Simulation summary

Crystal & Symmetry & lab value & Functional & Remark & Result \\
\hline
As2Te3 & P21/m & As2Te3 (C2/m): band gap = 1.0 eV (298 K), density = 6 g/cm³ (300 K) & HSE06+D3 & - & computed minimum direct band gap 0.33 eV; ρ 6.79 g/cm^3; energy above the convex hull of competing phases 12 meV per atom \\
GaSiS & No. 166 & - & HSE06 hybrid DFT & - & computed minimum direct band gap 1.85 eV; computed band-gap energy (incl. SOC) 1.83 eV; ρ 3.11 g/cm^3; energy above the convex hull of competing phases 24 meV per atom \\
ordered AgAlTe$_{0.5}$S$_{1.5}$ & No. 5 & - & HSE06 hybrid DFT & - & computed minimum direct band gap 2.64 eV; computed band-gap energy (incl. SOC) 2.54 eV; ρ 4.35 g/cm^3; energy above the convex hull of competing phases 40 meV per atom \\
6H-Ba$_3$SrTa$_2$O$_9$ & - & - & HSE06 hybrid DFT & - & computed minimum direct band gap 5.85 eV; ρ 6.73 g/cm^3; energy above the convex hull of competing phases -26 meV per atom \\
Tl$_4$SnI$_6$ (thallium tin iodide) & No. 128 & - & HSE06 hybrid DFT & - & computed minimum direct band gap 2.40 eV; computed band-gap energy (incl. SOC) 1.56 eV \\
LaCuSe$_2$ (lanthanum copper selenide) & No. 14 & - & HSE06 hybrid DFT & - & computed minimum direct band gap 1.73 eV; computed band-gap energy (incl. SOC) 1.66 eV \\
LiTlTe (lithium thallium telluride) & No. 129 & - & HSE06 hybrid DFT & - & computed minimum direct band gap 1.97 eV; computed band-gap energy (incl. SOC) 1.19 eV \\
Sc$_3$MoN$_4$ (scandium molybdenum nitride) & No. 217 & - & HSE06 hybrid DFT & - & computed minimum direct band gap 1.57 eV \\
MnInAlSe$_4$ (manganese indium aluminum selenide) & No. 82 & - & HSE06 hybrid DFT & - & computed minimum direct band gap 2.55 eV \\
xenotime-type dysprosium orthoarsenate & - & - & HSE06 hybrid DFT & 4f levels left out & computed minimum direct band gap 6.05 eV; computed band-gap energy (incl. SOC) 6.05 eV \\
Na$_2$SnSe$_3$ (sodium tin selenide) & No. 9 & - & HSE06 hybrid DFT & - & computed minimum direct band gap 2.10 eV; computed band-gap energy (incl. SOC) 2.06 eV \\
Li2ZrO3 & C2/m & Li2ZrO3 (C2/c): smallest direct gap = 5.5 eV (powder, UV-vis diffuse reflectance) & HSE06 hybrid DFT & - & computed minimum direct band gap 5.85 eV; computed band-gap energy (incl. SOC) 5.78 eV \\
ScMo$_2$O$_6$ (scandium molybdenum oxide) & No. 2 & - & r²SCAN+U+rVV10 & - & computed minimum direct band gap 0.86 eV; computed band-gap energy (incl. SOC) 0.58 eV \\
Ba$_2$Cu$_2$S$_3$ (barium copper sulfide) & No. 12 & - & HSE06 hybrid DFT & - & computed minimum direct band gap 1.99 eV \\
AgIn$_2$AsS$_2$ & No. 9 & - & r²SCAN+rVV10 & - & computed minimum direct band gap 0.52 eV \\
GdYFe$_2$O$_6$ (gadolinium yttrium iron oxide) & No. 26 & - & HSE06 hybrid DFT & - & computed minimum direct band gap 3.63 eV; computed band-gap energy (incl. SOC) 3.63 eV \\
Pd$_2$P$_2$O$_7$ (palladium(II) diphosphate) & No. 15 & - & HSE06 hybrid DFT & - & computed minimum direct band gap 2.96 eV; computed band-gap energy (incl. SOC) 2.85 eV \\
HgGa$_4$Sb$_4$Te & No. 44 & - & HSE06 hybrid DFT & - & computed minimum direct band gap 0.61 eV; computed band-gap energy (incl. SOC) 0.36 eV \\
orthorhombic distrontium germanide & - & - & HSE06 hybrid DFT & - & computed minimum direct band gap 0.81 eV \\
CuCdF$_4$ (copper cadmium fluoride) & No. 140 & - & HSE06 hybrid DFT & - & computed minimum direct band gap 5.49 eV \\
ordered Ga$_{0.2}$Al$_{0.8}$Sb & No. 44 & Ga0.2Al0.8Sb (alloy, F-43m): band gap = 1.49 eV (300 K, cast ingot, p-type 8.6e17 to 2.8e18 cm-3, optical) & HSE06 hybrid DFT & - & computed minimum direct band gap 1.81 eV; computed band-gap energy (incl. SOC) 1.35 eV; ρ 4.46 g/cm^3; energy above the convex hull of competing phases 2 meV per atom \\
ScAlO3 perovskite & Pnma & - & HSE06 hybrid DFT & - & computed minimum direct band gap 6.75 eV \\
ordered ZnSn$_{0.5}$Ge$_{0.5}$N$_2$ & No. 7 & - & HSE06 hybrid DFT & - & computed minimum direct band gap 2.19 eV; computed band-gap energy (incl. SOC) 2.19 eV \\
Ca$_3$Ga$_3$N$_5$ (calcium gallium nitride) & No. 2 & - & r2SCAN meta-GGA & - & computed minimum direct band gap 2.25 eV \\